Crystal & Symmetry & Case & Functional & Remark & Result & experimental value \\
\hline
rutile-type silica & - & - & DFT (LDA) & - & formation energy from the elements -3.1 eV atom⁻¹ & formation enthalpy -874.4 kJ/mol (stishovite, 298 K) \\
In2SeS & P-6m2 & Sb substituting for Se, 25% Sb & PBE+D3(BJ) & - & length of lattice vector a 3.918 angstrom; c-axis length 16.78 angstrom; ⟨d⟩ from the doped site to its 3 NNs 2.913 angstrom; volume change per atom 0.806 % & - \\
WZrC & P3m1, No. 156 & (11$\bar{2}$0) face, 7.9 Å film & DFT-PBE & - & surface energy γ 2.6 J m⁻² & - \\
2H-tantalum disulfide & - & 2D sheet, 5 layers & SCAN & - & vacuum work function 6.1 eV & TaS2 (P63/mmc): work function 5.6 eV \\
HfTiO4 & P-421m & (100) surface, 9.5 Å film & PET-OMat-S (machine-learned potential) & - & surface energy γ 0.8 J m⁻² & - \\
Cu$_3$Pd$_2$ & P4/mmm, No. 123 & Cu-site Au (site 2 of 4), 16.7% Au & DFT-PBE & doubtful & N(E) within ~0.4 eV of E$_F$ 0.467 states/eV per atom & - \\
β-copper(I) chloride & - & (11$\bar{2}$0) face, 9.3 Å film & rSCAN & - & E$_{vac}$ − E$_{VBM}$ 5.4 eV & - \\
Sc$_3$C$_2$F & P$\bar{3}$m1, No. 164 & - & B3LYP & - & calculated largest eigenvalue gap in the neighborhood of the Fermi level 1.746 eV; calculated energy separation between the highest filled and lowest empty states 1.746 eV & - \\
tin(IV) pyrophosphate (SnP$_2$O$_7$) & P$\bar{1}$, No. 2 & O-site As (site 5 of 7), 1 in 28 & DFT-PBE & - & mean separation between the doped site and its nearest neighbour (NN) 2.277 angstrom; volume change per atom 2.657 % & - \\
Ga$_3$PAsSb & P3m1, No. 156 & (11$\bar{2}$0) face, 8.1 Å film & hybrid DFT (HSE06) & - & calculated smallest valence-to-conduction band gap at the same k-point 1.935 eV & - \\
ordered SiTe$_{0.5}$S$_{1.5}$ & C2, No. 5 & - & DFT-PBE & - & conduction-band effective mass 0.53 m_e & - \\
dicalcium cuprate (Ca$_2$CuO$_3$) & Immm, No. 71 & (001) face, 12.0 Å film & optB88-vdW & doubtful & N(E) within ~0.2 eV of E$_F$ 0.117 states/eV per atom & - \\